[PBEsol] MgZn5S3Se3 in P3m1, Cu replacing Zn (site 1 of 5), 1 in 15: ΔE_sub = 1.53 eV
[r2SCAN] Al2MnCu in P4/mmm: near-Fermi-level density of states (DOS, window half-width ≈ 0.2 eV) = 0.388 states/eV per atom, ⟨v_F⟩ = 5.317 10⁵ m/s, DOS spin polarization near E_F = -9.18 %, maximum atom-resolved spin moment = 2.783 Bohr magnetons
[PET-OMAD-S (machine-learned potential)] TiMoN2 in P-3m1: elastic tensor component C44 = 209.8 GPa, Hill-averaged Poisson ratio = 0.244, longitudinal sound velocity v_l (polycrystalline) = 8.651 km s⁻¹, aggregate shear-wave velocity V_S = 5.033 km s⁻¹, Debye temperature from elastic wave velocities = 781.9 K
[PBEsol] Ni3Cd3S4 in Pm, P replacing S (next to 1 Ni), 25% P: near-Fermi-level density of states (DOS, window half-width ≈ 0.4 eV) = 0.491 states/eV per atom
[PET-OMat-S (machine-learned potential)] HfZr2N3 in Immm (remark: without LO-TO splitting): highest-frequency Γ mode without LO–TO splitting = 486 1/cm
[PBE] BaMn2P2, (101) film, about 11 Å thick, with Sb for the outermost P: electron work function = 4.25 eV
[SevenNet-0 (machine-learned potential)] GdYBr6 in C2, sheet, 1 layer (remark: doubtful: it includes the strain energy of another functional's geometry): enthalpy of formation = -2.05 eV per atom
[r2SCAN] ordered InAs0.2Sb0.8 in I-4m2, (100) slab, 4.7 Å film: ionization energy = 5.03 eV
[PBE] AuCoAs2 in P-3m1: computed energy band gap = 0.00 eV
[GLLB-SC] ordered Cd0.5Zn0.5Se in R3m: computed energy band gap = 1.50 eV; vs experiment: Cd0.5Zn0.5Se (alloy, F-43m): band gap 2.1 eV (experimental value quoted from Adachi's 2009 compilation)
[LDA (VWN)] Ir2Ni, slab model of the (0001) surface, about 13 Å thick ({111} on the underlying cubic axes), with Pd for the outermost Ir: near-Fermi-level density of states (DOS, window half-width ≈ 0.2 eV) = 1.495 states/eV per atom, DOS spin polarization near E_F = -22.39 %, maximum atom-resolved spin moment = 0.355 Bohr magnetons
[PBE+D3(BJ)] Sn4GeS5Se5 in P3m1, Bi replacing Sn (site 4 of 4), 25% Bi: a = 3.721 Å, unit cell dimension c = 29.35 Å, doped-site bond distance d_avg, averaged over the 6 nearest neighbours = 2.831 Å, atomic volume change ΔΩ/Ω_0 = 1.062 %
[r2SCAN] ThHg2 in P6_3/mmc, (11-20) slab, 7.2 Å film: mean nearest-neighbour distance = 3.059 Å, height difference between the highest and lowest nuclei in the film = 5.439 Å, shortest interatomic distance = 2.955 Å
[PET-OMat-S (machine-learned potential)] ordered Hf0.75Zr0.25N in R-3m: G_VRH = 134.6 GPa, polycrystalline Young's modulus (Hill) = 342.0 GPa, elastic tensor component C11 = 419.7 GPa, elastic tensor component C12 = 150.1 GPa, elastic tensor component C13 = 177.5 GPa, elastic tensor component C33 = 382.2 GPa
[r²SCAN+rVV10] ordered GeS0.25Se0.75 in Pm, Al replacing Ge (site 4 of 4), 6.25% Al: total spin magnetic moment of the cell = 1 Bohr magnetons, maximum atom-resolved spin moment = 0.159 Bohr magnetons
[revPBE] ordered Ge0.5Sn0.5O2 in P2_1/c, (001) slab, 5.1 Å film: E_vac − E_CBM = 5.97 eV
[PBEsol] TiPdAlAs in Pmn21, Zn substituting for Pd, 25% Zn: near-Fermi-level density of states (DOS, window half-width ≈ 0.4 eV) = 0.743 states/eV per atom
[PBEsol] CGeSi4 in Imm2, (010) slab, 3.6 Å film: E_vac − E_CBM = 4.21 eV
[PBEsol] Ni2AuSn in Fm-3m, (110) slab, 4.3 Å film: electron work function = 4.76 eV
[PW91] ordered Mg0.75Zn0.25O in Pmm2, N replacing O (site 4 of 4), 1 in 16 (remark: doubtful: the moment doesn't fit the electron count, so bands are partly filled on this k-mesh): total spin magnetic moment of the cell = 0.732 Bohr magnetons, maximum atom-resolved spin moment = 0.299 Bohr magnetons
[PBE] VTa2NbO8 in Cmm2, neutral O vacancy (site 2 of 4), 24-atom cell, from the pure elements: E_f = 6.11 eV
[SevenNet-l3i5 (machine-learned potential)] MgZn2CdO4 in Pm: G_VRH = 31.99 GPa, polycrystalline Young's modulus (Hill) = 87.75 GPa, highest phonon frequency at q = 0 for the cell used in the calculation = 547.4 1/cm, enthalpy of mixing ΔH_mix from the Amm2 end members MgZn3O4 and MgCd3O4 = 25.42 meV/atom, Hill-averaged Poisson ratio = 0.371, longitudinal sound velocity v_l (polycrystalline) = 5.533 km s⁻¹
[PET-MAD-S 1.6 (machine-learned potential)] Cs2HgTeS in Pmc2_1: enthalpy of formation = -1.00 eV per atom
[LDA] gold(I) bromide in P4_2/ncm, Pt replacing Au, 6.25% Pt (remark: doubtful): total spin magnetic moment of the cell = 0.219 Bohr magnetons, maximum atom-resolved spin moment = 0.084 Bohr magnetons
[PBE] corundum-type In2O3 in R-3c, (10-11) surface, 9.2 Å film: computed energy band gap = 0.87 eV; vs experiment: bulk In2O3 (corundum (α), R-3c): optical gap 3.7 eV
[r2SCAN] HfTi3N4 in R-3m, neutral Ti vacancy (site 1 of 2), 32-atom cell: near-Fermi-level density of states (DOS, window half-width ≈ 0.4 eV) = 0.335 states/eV per atom
[PBE+D3(BJ)] NbWS4 in Cm, sheet, 3 layers: mean nearest-neighbour distance = 2.418 Å, vertical height h between the lowest and highest atoms = 14.99 Å, average interlayer spacing = 5.912 Å
[AM05] Al2Cu in Pmmm, (110) surface, 4.3 Å film: electron work function = 4.21 eV
[LDA] BiSbBr6 in R3 (remark: doubtful: it includes the strain energy of another functional's geometry): enthalpy of formation = -0.95 eV per atom
[PBE] Li2CdSiGe2 in R3m: a = 4.347 Å, unit cell dimension c = 21.24 Å
[r2SCAN] C15 CaPt2 in Fd-3m, Au substituting for Pt, 6.25% Au: near-Fermi-level density of states (DOS, window half-width ≈ 0.4 eV) = 0.561 states/eV per atom
[rev-vdW-DF2] Hf2ZrS3Se3 in P3m1, Br replacing S (site 3 of 3), 1 in 12: computed occupied-unoccupied gap = 0.000 eV